Calculated properties

We ran vdW-DF2 on C4Ta7Zr (#6) (remark: doubtful: it includes the strain energy of another functional's geometry) and found that its formation energy per atom is -0.5 eV atom⁻¹.

When Ba2LaO6Ta (#14) (under +2.25% shear between [001] and [010]) is calculated with r²SCAN, the direction-averaged hole mass m_h (harmonic mean) is 1.974 m_0, the strain energy per atom is 0.800 meV per atom and the τ is 0.754 GPa.

When Ca2Ta2O7 (Fd-3m) is measured, the volume is 12.67 Å³/atom (diffraction). We ran PET-OMAD-S (machine-learned potential) on pyrochlore calcium pyrotantalate and found that its average volume per atom is 13 Å^3/atom.

We ran GGA-PBEsol on Ag3F6Rb (#65) (fixed KAg3F6 cell) and found that its electronic density of states near the Fermi level (within about 0.2 eV) is 0.411 states/eV per atom.